Simulation summary

Formula  Space group  System  experiment  Functional  Remark  Result
Cu3AgGe2S4Te2  P1, No. 1  -  -  hybrid DFT (HSE06)  doubtful: it includes the strain energy of another functional's geometry  enthalpy of mixing ΔH_mix from the Imm2 end members Ag2GeS2Te and Cu2GeS2Te 4.358 meV per atom
Sr2NiAuP2  P-6m2, No. 187  -  -  DFT-PBEsol  -  mean atomic volume 21 Å³ per atom
SrCa2Ga3  P4/mmm, No. 123  -  -  DFT (r2SCAN)  -  ρ_calc 4.035 g/cc; average distance from each atom to its closest neighbor 3.192 Å; unit-cell edge length a 3.711 Å; cell length c 11.26 Å; average distance from the Ga site to its first coordination shell 3.405 Å
VIrCo  P63/mmc, No. 194  (0001) in-plane biaxial strain of -0.75%  -  SG4  -  theoretical VBM–CBM gap 0.0 eV
ZnTl2SnAs4  I-42m  -  -  hybrid DFT (HSE06)  -  mean atomic volume 28 Å³ per atom
TaNiCu2  P4/mmm, No. 123  lattice parameters set to TaNiAl2 values  -  HISS  -  density of electronic states g(E) within roughly 0.2 eV on either side of the Fermi level 0.579 states/eV per atom; mean Fermi speed 4.571 10⁵ m/s
BaScSb  P4/nmm, No. 129  -  -  DFT-PBEsol  -  largest normal-mode wavenumber at the simulation cell's Brillouin-zone center 226.4 cm⁻¹
MgCd2ZnSO3  Pm, No. 6  -  -  hybrid DFT (HSE06)  -  largest normal-mode wavenumber at the simulation cell's Brillouin-zone center 529.7 cm⁻¹; enthalpy of mixing ΔH_mix from the Pm end members MgCd2ZnO4 and MgCd2ZnS4 7.288 meV per atom
PdNb2S4Se2  C2/m, No. 12  -0.5% axial strain in the [010] direction  -  HSE06+D3(BJ)  -  mean atomic volume 19 Å³ per atom
BaSnS3  R-3c, No. 167  -  -  DFT-PBEsol  -  theoretical direct band gap 0.370 eV
CdZnSSe  P-4m2, No. 115  -  -  N12  doubtful  static dielectric constant κ 10
Mg3Se2Te  Imm2, No. 44  -  -  hybrid DFT (HSE06)  -  theoretical direct band gap 2.984 eV
2H-SnS2  -  -  SnS2 (P-3m1): thermal conductivity = 3.45 W/(m K) (nanostructure, 16 nm, in the basal plane, 295 K, microfabricated thermoelectric measurement platform)  r²SCAN+D3(BJ)  doubtful: two programs disagree under rev-vdW-DF2  c-axis phonon thermal conductivity κph at room temperature 2.292 W/(m K)
TlIn3H4S4  P1, No. 1  -  -  HISS  -  theoretical VBM–CBM gap 2.5 eV
AgTeO3  P21/m, No. 11  -  -  DFT (r2SCAN)  without LO-TO splitting  highest phonon wavenumber at q = 0 (without LO–TO splitting) 760 cm⁻¹
Sc3AlPb  Pm-3m, No. 221  -  -  DFT (LDA)  -  mean atomic volume 25 Å³ per atom
Ga3Al2N2Sb3  R3m, No. 160  -  -  SevenNet-l3i5 (machine-learned potential)  -  lowest zone-centre optic mode frequency (negative when imaginary) 21.65 cm⁻¹
GeSi7  Cm, No. 8  (001) in-plane biaxial strain of -2.4%  -  PET-OMAD-S (machine-learned potential)  -  mean atomic volume 20 Å³ per atom
SnCl3Br  Pmn21, No. 31  under 3 GPa  -  HSE06+D3  without LO-TO splitting  highest phonon wavenumber at q = 0 (without LO–TO splitting) 398 cm⁻¹
Li2HfZnIn2  I4mm, No. 107  -  -  HISS  -  density of electronic states g(E) within roughly 0.4 eV on either side of the Fermi level 0.282 states/eV per atom; enthalpy of mixing ΔH_mix from the P4/mmm end members Li2HfZn3 and Li2HfIn3 -10.07 meV per atom
Na3Tl2Br5  C2/m, No. 12  -  -  DFT (r2SCAN)  -  average electronic part of the relative permittivity 3.397; n∞ (orientational average) 1.843
trirutile-type MgTa2O6  -  (001) in-plane biaxial strain of +3%  MgTa2O6 (P42/mnm): optical gap = 4.28 eV (at an unstated temperature, from the absorption edge in transmission, on a single crystal)  RS-DDH  -  theoretical direct band gap 4.792 eV
BaSr3Ca2O6  C2/m, No. 12  -  -  rigid-ion Morse (force field)  -  Debye temperature from elastic wave velocities 389.9 K
Sr2HfPtO6  C2/m, No. 12  (001) in-plane biaxial strain of +1.5%  -  DFT-PBEsol  -  static dielectric constant κ 21